Computed values

## rhombohedral TiNBr (R3̄m, no. 166), -3% uniaxial strain along [11-20]
rVV10 results
mean atomic volume: 16.4 Å^3/atom
expt.: unstrained TiNBr (Pmmn): volume = 18.26 Å³/atom (diffraction)

## rhombohedral SbRhF₆ (R3̄, no. 148)
SevenNet-0 (machine-learned potential) results
E_f: -1.88 eV per atom

## orthorhombic Hg₅Se₃Te₂ (Imm2, no. 44)
hybrid DFT (HSE06) results
E_f: -0.29 eV per atom

## monoclinic Zr₃Ti₆CN₂ (C2/m, no. 12)
PET-MAD-S 1.6 (machine-learned potential) results
mean atomic volume: 15.3 Å^3/atom

## monoclinic Ca₃HfZr₂Bi₆ (C2/m, no. 12)
PET-OMAD-S (machine-learned potential) results
compression modulus: 54 GPa

## tetragonal Ca₂AgZn (P4/mmm, no. 123)
DFT (r2SCAN) results
volumetric mass density: 4.256 g/cm3
mean NN distance: 3.178 angstrom
unit-cell parameter a: 5.203 angstrom
cell parameter along the c axis: 3.651 angstrom
mean Zn-site bond distance (CN = 8): 3.178 angstrom

## monoclinic TeAsI (P2₁/m, no. 11)
TASK results
calculated VBM–CBM gap: 1.25 eV

## tetragonal PbGe₂ (I4₁/amd, no. 141), on the lattice of SnGe2
hybrid DFT (HSE06) results
calculated VBM–CBM gap: 0.00 eV

## trigonal Ge₃Sn (P3m1, no. 156)
DFT (PBEsol) results
mean atomic volume: 25.6 Å^3/atom

## trigonal CsNaMoCl₆ (P312, no. 149), -1.2% biaxial strain in the (0001) plane
MACE-MPA-0 (machine-learned potential) results
remark: without LO-TO splitting
ω_max(Γ): 306 1/cm

## orthorhombic BaSrZn₄ (Immm, no. 71)
HISS results
DOS near EF (about ±0.2 eV): 0.634 states/eV per atom

## KInMo2O8 (P-3m1)
SevenNet-0 (machine-learned potential) results
elastic stiffness coefficient c44: 9.73 GPa
VRH Poisson's ratio: 0.315
polycrystalline longitudinal sound velocity: 3.535 km/s
aggregate shear-wave velocity VS: 1.836 km/s
elastic Debye temperature θD: 228.6 K

## tetragonal Rh₅CuAl₄ (P4/mmm, no. 123)
SCAN results
DOS near EF (about ±0.2 eV): 0.279 states/eV per atom

## Fe2Ni3Au (P4/mmm), on the lattice of Fe2Ni3Cu
HSEsol results
total magnetic moment per atom: 1.43 μ_B/atom

## tetragonal CaRuNiSi₂ (I4̄m2, no. 119), on the lattice of CaRuPtSi2
DFT (r2SCAN) results
out-of-plane (c-axis) ρλ product: 14.53 10⁻¹⁶ Ω m²

## tetragonal CsAcF₄ (P4/mmm, no. 123), +3% uniaxial strain along [001], other dimensions held
DFT (r2SCAN) results
mean NN distance: 2.628 angstrom
shortest F nearest-neighbour distance: 2.539 angstrom
distance from fluorine to the furthest atom in its first coordination sphere: 3.073 angstrom